crystal; space group; system; method; remark; result; lab value
orthorhombic Rb2Ca2Cl5Br; Cmmm; -; PET-MAD-S 1.6+D3(BJ) (machine-learned potential); -; formation energy -2.59 eV per atom; -
orthorhombic CoPt2Si6; Immm; under 2.5 GPa; GGA-PBEsol; -; density of states within about 0.2 eV of the Fermi level 0.168 states/eV per atom; -
monoclinic HfPtS4; P2/m; uniaxial [001] strain of +0.8%; HSE06@PBE; -; computed smallest direct gap 1.827 eV; -
monoclinic Na2CuF4; P2_1/c; +0.75% isotropic strain within the (100) plane; PET-OMat-S (machine-learned potential); -; "energy relative to the unstrained cell 0.356 meV/atom; mean in-plane stress, positive in tension 0.596 GPa"; -
rhombohedral ZrNbC2; R-3m; -; r²SCAN; -; computed band gap 0.00 eV; -
AlB5N3P3; Cm; -; PBE+D3(BJ); -; "lattice constant a 12.80 Å; lattice constant b 2.928 Å; lattice constant c 8.990 Å; density 2.523 g/cm³; mean distance to the nearest neighbour 1.610 Å; β of the conventional cell 122.5 °"; -
NiAs-type nickel(II) telluride; P6_3/mmc; -1% isotropic strain within the (0001) plane; SevenNet-l3i5 (machine-learned potential); without LO-TO splitting; highest zone-center phonon 218 cm⁻¹; -
hexagonal CaAl2; P6/mmm; initially P-3m1; PET-MAD-S 1.6 (machine-learned potential); -; formation energy -0.28 eV per atom; CaAl2 (Fd-3m): formation enthalpy = -100 kJ/mol, or -0.346 eV/atom
NiAs-type molybdenum mononitride; -; uniaxial [11-20] strain of +1%; MACE-MPA-0 (machine-learned potential); -; volume 10.0 Å³ per atom; unstrained MoN (P63mc): volume = 10.01 Å³/atom (diffraction)
GeBiGaTe4; P2; -; GGA-PBE; -; mean distance from the Ga site to its 6 nearest neighbours 3.134 Å; -
TiNbSi4; Pmma; -4.5% biaxial strain in the (001) plane; DFT-LDA; -; density of states within about 0.4 eV of the Fermi level 0.365 states/eV per atom; -
SnSe2; -; sheet; HSE; -; computed band gap 1.41 eV; -
iron(II) sulfide (FeS); -; 2D slab; GGA-PBEsol; -; work function 4.88 eV; -
tetragonal ordered ZnSe0.8Te0.2; I-4m2; -1% isotropic strain within the (100) plane; Stillinger-Weber (force field); -; volume 23.7 Å³ per atom; -
cubic LiAgSe; F-43m; -; GGA-PBEsol; -; volume 19.3 Å³ per atom; -
orthorhombic tin dioxide (SnO2); Fddd; -; GGA-PBE; -; computed smallest direct gap 1.696 eV; SnO2 (tetragonal, P42/mnm): band gap = 3.6 eV